DFT results

[r²SCAN+D3(BJ)] RhTeBr in P3m1: mean electron effective mass = 0.86 electron masses
[WC] Ge3N4 in P31c (remark: doubtful: it includes the strain energy of another functional's geometry): formation energy = -0.1 eV per atom [experiment: Ge3N4 (phase not stated): formation enthalpy = -15.7 kcal/mol (298 K)]
[N12] LaCsSTe in R3m, neutral missing cesium atom, 28-atom host supercell (remark: doubtful: the moment doesn't fit the electron count, so bands are partly filled on this k-mesh): net spin moment of the cell = 0.512 μB, largest spin moment on one atom = 0.037 μB
[HSE] BeLiN(0 0 1) surface in P21/c, film thickness 11.8 Å: calculated band gap = 2.6 eV
[HSE] Sc2Co3Sn2 in Cm: density of states within about 0.4 eV of the Fermi level = 0.432 states/eV per atom
[HSE] AlCu2BSe4 in I-4, lead atom occupying a boron lattice site, 1/4 substitution: calculated widest gap near the Fermi level = 1.022 eV, calculated gap between filled and empty levels = 0.000 eV
[r²SCAN] PdPtFeV(1 0 0) surface in I-4m2, film thickness 3.8 Å: surface energy = 2.4 J/m²
[HSE06+D3(BJ)] Sn2ZrHf2S10 in Cm, neutral missing sulfur atom (site 3 of 10), 30-atom host supercell: calculated widest gap near the Fermi level = 0.900 eV, calculated gap between filled and empty levels = 0.191 eV
[r²SCAN] Ti2NbC3(10-10) surface in P-3m1, film thickness 8.0 Å: density of states within about 0.2 eV of the Fermi level = 0.271 states/eV per atom
[GGA-PBEsol] Ga4PtIr3(1 1 0) surface in P4/mmm, film thickness 6.2 Å: density of states within about 0.2 eV of the Fermi level = 0.651 states/eV per atom
[vdW-DF3-opt1] BiF3 in Pnma, (100) surface, 6.5 Å film: electron affinity = 3.2 eV
[HSE] D022 Al3Nb in I4/mmm: density of states within about 0.4 eV of the Fermi level = 0.120 states/eV per atom
[PBEsol+SOC] Fe2ErB2(1 0 0) surface in I4/mmm, film thickness 3.6 Å: density of states within about 0.2 eV of the Fermi level = 1.759 states/eV per atom, largest spin moment on one atom = 2.264 μB, largest orbital moment on one atom, in size = 3.324 μB
[GGA-PBEsol] InV4Nb in F-43m, neutral vanadium antisite on the niobium site, 24-atom host supercell: density of states within about 0.4 eV of the Fermi level = 1.263 states/eV per atom
[r²SCAN-L] Au3InAl in P21/m, (001) surface, 16.1 Å film: work function = 4.0 eV
[DFT-LDA] CoC4N2H4Cl2, neutral missing carbon atom in a sheet, 26-atom host supercell (remark: doubtful): work function = 5.0 eV
[r²SCAN] Ga3IrLa(1 0 0) surface in I4mm, film thickness 4.3 Å (remark: doubtful): density of states within about 0.2 eV of the Fermi level = 0.842 states/eV per atom
[rev-vdW-DF2] Sb2Te3 in C2/m: volume = 33 Å³ per atom [experiment: Sb2Te3 (R-3m): volume = 31.97 Å³/atom (302 K, diffraction)]
[GGA-PBEsol] Ca2GeS4 in Fddd: transverse speed of sound in a polycrystal = 2.637 km/s, elastic Debye temperature = 303.8 K
[optPBE-vdW] Rh3Al2Pt22 in P1, far pair (remark: doubtful: it includes the strain energy of another functional's geometry): interaction energy of the pair (negative for attraction) = 0.249 eV
[r²SCAN] rock-salt ThN(0 0 1) surface in Fm-3m, film thickness 10.2 Å: mean distance to the nearest neighbour = 2.401 Å, distance between the film's outermost nuclei = 7.617 Å, shortest distance between two atoms = 2.314 Å
[r²SCAN] RbLiRhF6 in P312, (11-20) surface, 7.9 Å film: electron affinity = 7.0 eV
[r²SCAN] HfScBa2O6 in Fm-3m, neutral missing barium atom, 30-atom host supercell: mean outward shift of the defect site's first shell of neighbours = 0.068 Å, largest shift of a host atom = 0.103 Å
[GGA-PBEsol] PdHfSi in Pnma: calculated gap between filled and empty levels = 0.000 eV
[DFT-LDA] AgCu2I4 in I-4, neutral Ag-on-Cu antisite (site 1 of 2), 35-atom cell: density of states within about 0.4 eV of the Fermi level = 0.747 states/eV per atom
[GGA-PBEsol] Fe2MnScC in P4/mmm, neutral missing carbon atom, 40-atom host supercell: density of states within about 0.4 eV of the Fermi level = 1.113 states/eV per atom, net spin moment of the cell = 0.040 μB, largest spin moment on one atom = 2.164 μB
[r²SCAN+D3(BJ)] ZrHf4S9Te in P3m1, neutral missing sulfur atom (site 5 of 9), 45-atom host supercell: mean outward shift of the defect site's first shell of neighbours = 0.345 Å, largest shift of a host atom = 0.363 Å
[GGA-PBEsol] Al3RuSc2(10-10) surface in P63/mmc, film thickness 9.1 Å: density of states within about 0.2 eV of the Fermi level = 0.825 states/eV per atom
[r²SCAN+D4+SOC] Al3CuAg4(1 1 0) surface in P2/m, film thickness 4.9 Å (remark: doubtful: it includes the strain energy of another functional's geometry): surface energy = 1.0 J/m²
[r²SCAN] TaFe4Zn in F-43m, neutral Ta vacancy, 24-atom cell, from the pure elements: formation energy = 3.5 eV
[GGA-PBEsol] Au4LaBa(1 0 0) surface in I-4m2, film thickness 6.3 Å: calculated band gap = 0.0 eV
[PET-OMat-S (machine-learned potential)] Al5Co4Si in C2/m (remark: without LO-TO splitting): highest zone-center phonon frequency = 412 cm⁻¹